Experimentally, Li2Te (Fm-3m) has a formation enthalpy of -85 kcal/mol (298 K). At the MS2 level, antifluorite Li<sub>2</sub>Te shows a ΔH<sub>f</sub> of -1.09 eV/atom. According to RPBE, Cr<sub>2</sub>GeC MAX phase has a ΔH<sub>f</sub> of -0.05 eV/atom. In experiments on W18O49 (P2/m), the formation enthalpy is -13800 kJ/mol (monoclinic). According to vdW-DF2, Magnéli phase W<sub>18</sub>O<sub>49</sub> has a ΔH<sub>f</sub> of -2.48 eV/atom. In the lab, Sb2Te3 (R-3m) shows a formation enthalpy of -0.118 eV/atom (trigonal). According to r2SCAN0, rhombohedral Sb<sub>2</sub>Te<sub>3</sub> (space group R-3m) has a ΔH<sub>f</sub> of -0.11 eV/atom. According to r2SCAN-L, intermetallic HfAg (space group P4/nmm) has a ΔH<sub>f</sub> of -0.08 eV/atom. At the rev-vdW-DF2 level, CuCd(SeO<sub>3</sub>)<sub>2</sub> (space group P2<sub>1</sub>/c) shows a ΔH<sub>f</sub> of -0.91 eV/atom. According to r2SCAN+rVV10, the potassium molybdenum oxide K<sub>2</sub>Mo<sub>2</sub>O<sub>7</sub> (space group P-1) has a ΔH<sub>f</sub> of -2.27 eV/atom. When Nb3Al (Pm-3n) is measured, the formation enthalpy is -77 kJ/mol (powder, 298 K, Knudsen effusion vapour pressure). According to optB86b-vdW, A15 Nb3Al (space group Pm-3n) has a ΔH<sub>f</sub> of -0.17 eV/atom. At the BEEF-vdW level, LiInS2 (space group Pna21) shows a ΔH<sub>f</sub> of -0.99 eV/atom. Experiment gives TaSi2 (P6422) a formation enthalpy of -27.9 kcal/mol (298 K). According to DFT-PBE, C40 TaSi2 (space group P6422) has a ΔH<sub>f</sub> of -0.48 eV/atom. When NaBrO3 (P213) is measured, the formation enthalpy is -334.1 kJ/mol (298.15 K, National Bureau of Standards evaluation of thermochemical measurements). According to vdW-DF2, NaBrO3 (space group P213, #198) has a ΔH<sub>f</sub> of -0.66 eV/atom. According to vdW-DF-cx, 3R-CuInO<sub>2</sub> has a ΔH<sub>f</sub> of -1.19 eV/atom.